EAM (force field) run on γ-titanium aluminide [P4/mmm, #123], at 3 GPa finished: average volume per atom = 16.4 Å3/atom
LDA run on Al3SbAs2 [P3m1, #156], -1.5% biaxial strain in the (0001) plane finished: average volume per atom = 23.7 Å3/atom
r2SCAN run on K2PbHfO4 [P-3m1, #164] finished: average volume per atom = 18.7 Å3/atom
PET-OMat-S (machine-learned potential) run on ordered NaMnP0.25As0.75 [Pmm2, #25] finished: average volume per atom = 18.1 Å3/atom
MACE-MPA-0+D3(BJ) (machine-learned potential) run on Hg3Bi2S2Cl8 [C2/m, #12], -3% biaxial strain in the (001) plane finished: average volume per atom = 26.0 Å3/atom; vs experimental value: unstrained Hg3Bi2S2Cl8 (C2/m): volume 26.40 Å³/atom (293 K, diffraction)
PBEsol run on ordered LiTa0.5Nb0.5O3 [R-3, #148], +0.8% biaxial strain in the (0001) plane finished: average volume per atom = 10.7 Å3/atom
PBEsol run on wurtzite gallium nitride finished: average volume per atom = 11.4 Å3/atom; vs experimental value: volume 11.52 Å³/atom (diffraction)
SevenNet-l3i5 (machine-learned potential) run on ordered Mg0.25Hg0.5Zn0.25Se [C2, #5] finished: average volume per atom = 28.0 Å3/atom